| Crystal | Space group | System | Theory | Remark | Volume [Å3/atom] | experiment |
|---|---|---|---|---|---|---|
| orthorhombic Ca2SnO4 | Pbam, #55 | - | AM05 | - | 13.2 | volume 13.02 Å³/atom (diffraction) |
| tetragonal ScGeSb | P4/nmm, #129 | - | HSE | - | 21.2 | - |
| In3BP3As | Amm2 | - | PET-MAD-S 1.6 (machine-learned potential) | - | 22.4 | - |
| hexagonal TaInS2 | P-6m2, #187 | +2.4% uniaxial strain along [0001] | TPSS | - | 21.5 | - |
| Al2B3As3Sb2 | Imm2 | at 4 GPa | DFT-LDA | - | 17.6 | - |
| rock-salt BaO | Fm-3m | +1% biaxial strain in the (110) plane | DFT-LDA | - | 20.6 | - |
| monoclinic MgPbSn4S6 | P2/m, #10 | - | MACE-MPA-0 (machine-learned potential) | - | 24.4 | - |
| hexagonal WC | - | -1.5% biaxial strain in the (11-20) plane | OFR2 | - | 10.2 | unstrained WC (P-6m2): volume 10.38 Å³/atom (300 K, diffraction) |
| monoclinic Sn5SiAs6 | Cm, #8 | - | rVV10 | - | 28.3 | - |
| tetragonal K2CdSiSe4 | I-4, #82 | - | r²SCAN-L | - | 29.8 | - |
| rhombohedral BaPdCuGa | R3m, #160 | -3% biaxial strain in the (0001) plane | r²SCAN+SOC | - | 22.4 | - |
| trigonal ordered Ga0.625In0.375N | P3m1, #156 | - | GGA-PBEsol | - | 12.9 | - |
| CaNi4S6O2 | R-3m | - | HSE03 | doubtful | 18.8 | - |
| tetragonal LaBi2O4Br | P4/mmm, #123 | - | WC | - | 18.4 | - |
| monoclinic ordered TiSi0.25Ge0.75 | Cm, #8 | - | GGA-PBEsol | - | 15.3 | - |
| monoclinic CaN2Cl2 | C2/m, #12 | +2.4% biaxial strain in the (001) plane | MACE-MPA-0+D3(BJ) (machine-learned potential) | - | 27.7 | - |
| BeTe | P42/mnm | - | GFN1-xTB (tight binding) | - | 22.6 | - |
| orthorhombic FrK3Br4 | Cmmm, #65 | - | GGA-PBEsol | - | 39.0 | - |
| orthorhombic Ba4BiCl5 | Immm, #71 | - | r²SCAN | - | 38.7 | - |
| rhombohedral ordered Mg0.5Cd0.25Zn0.25O | R-3m, #166 | at 10 GPa | GGA-PBEsol | - | 9.8 | - |
| AgCd2AlO4 | I-42m | - | PET-OMat-S (machine-learned potential) | - | 14.9 | - |
| Hf2TiMnAl3 | P6mm | +2% uniaxial strain along [11-20] | MACE-MPA-0 (machine-learned potential) | - | 17.3 | - |
| trigonal Mg2H2O3 | P-3m1, #164 | -3% uniaxial strain along [11-20] | vdW-DF-cx | - | 8.5 | - |
| orthorhombic VPd2 | Immm, #71 | - | rev-vdW-DF2 | - | 14.3 | volume 14.18 Å³/atom (diffraction) |
| tetragonal ordered LaRuGe0.5Si0.5 | P4mm, #99 | at 8 GPa | r²SCAN | - | 20.0 | - |
| tetragonal ScPtNi2 | P4/mmm, #123 | at 10 GPa | MS-B86bl | - | 13.0 | - |
| tetragonal YScIn2N4 | P-42m, #111 | - | optB86b-vdW | - | 16.0 | - |
| tetragonal LaAgZnGa2 | I-4m2, #119 | - | HSE | - | 20.6 | - |
| 1T-VS2 | - | +1.2% uniaxial strain along [11-20] | r²SCAN+D3(BJ) | - | 17.5 | - |
| monoclinic Ag2ZnGeSe3S | Cm, #8 | - | GGA-PBEsol | - | 23.3 | - |
| L12 Fe3Pt | Pm-3m, #221 | - | HSE | - | 13.5 | volume 14.49 Å³/atom (diffraction) |
| tetragonal PdPt5Cu2 | I4/mmm, #139 | - | r²SCAN | - | 14.3 | - |